DFT results

formula & symmetry & system & experimental value & method & remark & result \\
\hline
mercuric chloride (HgCl2) & Cmc21 & - & HgCl2 (Pnma): volume 27.37 Å³/atom (diffraction) & r2SCAN+D3(BJ) & doubtful & mean atomic volume 28 Å^3/atom \\
Cs2LiNF6 & Fm-3m & under 6 GPa & - & DFT (PBEsol) & - & lowest q = 0 optical phonon frequency ν_opt (minus sign if imaginary) -320.2 cm-1 \\
C6H2B2Cl2S4 & P-1 & under 2 GPa & - & r2SCAN+D3(BJ) & - & mean atomic volume 15 Å^3/atom \\
C3H8ClNO4 & P21/c & under 4 GPa & - & HSE06+D3 & - & calculated E_g (direct) 8.485 eV \\